DFT results

With PBE, we obtain for HfTiO₄ in Pmn2₁, #31 a lattice constant a of 3.919 Å, a lattice constant b of 6.249 Å and a lattice constant c of 9.309 Å. Calculations on an In-on-Si substitution (InSi) (site 1 of 5) in Co₂Ni₂Si₇Ge in Fmm2, #42 (substituted fraction x = 1/14) with PBE yield a lattice constant a of 7.746 Å, a lattice constant b of 7.750 Å, a lattice constant c of 11.01 Å, a mean distance from the doped site to its 4 nearest neighbours of 2.509 Å and a change in volume per atom of 3.287 %. Calculations on Cl substituting for O (site 1 of 4) in AlTaO4 in C2/m (1 in 24) with PBEsol yield a lattice constant a of 12.19 Å, a lattice constant b of 3.895 Å, a lattice constant c of 6.398 Å, a mean distance from the doped site to its 3 nearest neighbours of 2.468 Å and a change in volume per atom of 2.762 %. With r²SCAN, we obtain for a Ru-on-Ir substitution (RuIr) in IrPtSi₂ in Pmn2₁, #31 (25% Ru-doped) a lattice constant a of 3.473 Å, a lattice constant b of 5.467 Å, a lattice constant c of 6.116 Å, a mean distance from the doped site to its 10 nearest neighbours of 2.638 Å and a change in volume per atom of -0.547 %. Calculations on a Mn-on-Fe substitution (MnFe) in filled skutterudite LaFe₄P₁₂ (12.5% Mn-doped) with PBE yield a lattice constant a of 7.854 Å, a mean distance from the doped site to its 6 nearest neighbours of 2.334 Å and a change in volume per atom of 1.056 %. Calculations on a vanadium-on-Cd substitution in MgCdTe₂ in P4/mmm, #123 (substituted fraction x = 1/8) with LDA yield a lattice constant a of 4.169 Å, a lattice constant c of 5.878 Å, a mean distance from the doped site to its 6 nearest neighbours of 2.775 Å and a change in volume per atom of -1.197 %. With PBE, we obtain for Hg substituting for Al (next to 1 As and 3 P) in Al4P3As in Amm2 (1 in 16) a lattice constant a of 3.921 Å, a lattice constant b of 7.896 Å, a lattice constant c of 11.25 Å, a mean distance from the doped site to its 4 nearest neighbours of 2.576 Å and a change in volume per atom of 1.246 %. As measured, CdI2 (P3m1) has a = 4.24, c = 88.8 Å (diffraction). As measured, CdI2 (hexagonal) has a density of 5.64 g/cm³ (298 K). Calculations on 24H-CdI₂ with r2SCAN+D3(BJ) yield a lattice constant a of 4.258 Å, a lattice constant c of 82.87 Å, a density of 5.609 g/cm³, a mean distance to the nearest neighbour of 3.000 Å and a mean spacing of the layers of 6.906 Å.